## TiCoGe (P-62m), +1.2% biaxial strain in the (11-20) plane
PBE results
remark: doubtful
mean in-plane stress (negative in compression): 3.391 GPa

## Cs₂CuBiBr₆ (P4/mmm, No. 123)
WC results
remark: doubtful
mean density of states in a window of roughly ±0.2 eV centred on E_F: 0.173 states/eV per atom

## Pb₂CdSe₃ (P-3m1, No. 164)
MACE-MPA-0 (machine-learned potential) results
compression modulus: 48 GPa

## NbWS₂Te₂ (P-6m2, No. 187), +1.8% shear strain between [11-20] and [1-100]
LDA results
mean density of states in a window of roughly ±0.2 eV centred on E_F: 0.642 states/eV per atom

## CoAsP (P21), -3.6% biaxial strain in the (001) plane
PBEsol results
calculated E_g^dir: 0.494 eV

## TiSi3O8 (P3m1), +2.4% uniaxial strain along [1-100]
PBEsol results
atomic volume: 18.9 Å^3/atom

## Sn4S5Se2Te (Cm), +2.25% biaxial strain in the (001) plane
r2SCAN results
calculated E_g^dir: 0.519 eV

## 14H-SiC (P3m1), -0.8% biaxial strain in the (0001) plane
GFN1-xTB (tight binding) results
average electron effective mass: 0.64 m_e
experiment: unstrained SiC (phase not stated): electron mass = 0.6 m_e (mean value)

## Tm₄Mn₁₂Ge (Im-3m, No. 229)
PBE results
atomic volume: 16.4 Å^3/atom

## β-Zr₂N₂S, +1.5% shear strain between [1-100] and [11-20]
LDA results
directionally averaged hole effective mass (harmonic mean): 0.450 m_e
total energy per atom referenced to zero strain: 0.669 meV per atom
shear stress component: 1.007 GPa

## PbAl₂HfO₆ (I-42m, No. 121), at 10 GPa
PW91 results
calculated E_g: 2.37 eV

## YInAlN3 (P3m1)
r2SCAN results
compression modulus: 195 GPa

## Hf₃GeO₈ (P4/mmm, No. 123)
HSE06@PBE results
remark: doubtful: the step to a band edge, which was taken from another method's bands, may not hold here
calculated E_g: 1.21 eV

## VNbCN (P3m1, No. 156), +3% biaxial strain in the (11-20) plane, other dimensions held
PBE results
mean density of states in a window of roughly ±0.2 eV centred on E_F: 0.554 states/eV per atom
average v_F: 3.208 10⁵ m/s
total energy per atom referenced to zero strain: 37.26 meV per atom
mean in-plane stress (negative in compression): 18.91 GPa

## Sr₃Nb₂S₇ (C2/m, No. 12), at 1.5 GPa
PET-MAD-S 1.6 (machine-learned potential) results
atomic volume: 23.2 Å^3/atom

## BaSrTi₂O₆ (Amm2, No. 38)
LDA results
remark: without LO-TO splitting
ω_max(Γ): 743 cm^-1

## WCo₂Ni₂Si₇ (R3m, No. 160), +1% biaxial strain in the (0001) plane, other dimensions held
PBEsol results
average nearest-neighbour interatomic distance: 2.325 Å
minimum first-shell coordination distance d_min of W: 2.347 Å
longest W–X distance (X = first-shell neighbor): 2.743 Å

## Ba₂YNbO₆ (Fm-3m, No. 225), -0.75% uniaxial strain along [111]
PBE results
remark: doubtful
average electron effective mass: 0.70 m_e

## ScAlO₃ (R3m, No. 160)
HSE06 results
calculated E_g: 5.85 eV

## Mg₂CaHgO₄ (R3m, No. 160), at 10 GPa
vdW-DF results
directionally averaged hole effective mass (harmonic mean): 1.524 m_e

## WCO (C2/m, No. 12)
PBE results
atomic volume: 9.6 Å^3/atom

## MoN (P6₃/mmc, No. 194)
r2SCAN results
atomic volume: 10.0 Å^3/atom
experiment: MoN (P63mc): volume = 10.01 Å³/atom (diffraction)

## TaPt₂S₄Se₂ (P-3m1, No. 164)
LDA results
remark: doubtful: it includes the strain energy of another functional's geometry
ΔE_f: -0.66 eV/atom

## RhNiAl₂ (P4/mmm, No. 123)
r2SCAN results
mean density of states in a window of roughly ±0.2 eV centred on E_F: 0.406 states/eV per atom
average v_F: 4.877 10⁵ m/s

## Cr3Si-type Nb₃Pt, at 8 GPa
WC results
atomic volume: 16.4 Å^3/atom
experiment: Nb3Pt (Pm-3n) at ambient pressure: volume = 17.16 Å³/atom (diffraction)

## TaNbC₂ (R-3m, No. 166), -0.75% uniaxial strain along [1-100]
PET-OMAD-S (machine-learned potential) results
total energy per atom referenced to zero strain: 0.626 meV per atom
longitudinal stress in uniaxial tension (+) or compression (−): -2.399 GPa

## layered LiNiO₂ (R-3m, No. 166)
PBEsol results
atomic volume: 8.3 Å^3/atom

## MnCoAs₄ (P2/m, No. 10), -1% biaxial strain in the (001) plane
PBEsol results
longest As–X distance (X = first-shell neighbor): 2.504 Å
(001) out-of-plane strain: 0.376 %

## In₂Ga₃N₅ (R3m, No. 160)
r2SCAN+SOC results
calculated E_g^dir: 0.526 eV
experiment: In2Ga3N5 (alloy, P63mc): band gap = 2.05 eV (film, optical transmission)

## Fe₆Co₆PtNi (P4mm, No. 99), +3% uniaxial strain along [100]
PBE results
cell parameter along the c axis: 20.04 Å
mass per unit volume: 9.426 g/cc
average nearest-neighbour interatomic distance: 2.460 Å
minimum first-shell coordination distance d_min of Fe: 2.413 Å
longest Fe–X distance (X = first-shell neighbor): 2.499 Å
mean strain normal to the load axis: -1.203 %

## Mg₂Zn₃O₅ (Imm2, No. 44), +1.5% biaxial strain in the (010) plane
HSE06@PBE results
calculated E_g^dir: 3.197 eV
experiment: Zn0.6Mg0.4O (alloy, wurtzite, P63mc): optical gap = 4.35 eV (film, 298 K, approximate, excitonic absorption edge, barrier layers, optical transmittance)

## NiSi2 (Fm-3m)
SevenNet-l3i5 (machine-learned potential) results
ΔE_f: -0.36 eV/atom
experiment: formation enthalpy = -94.2 kJ/mol (298 K)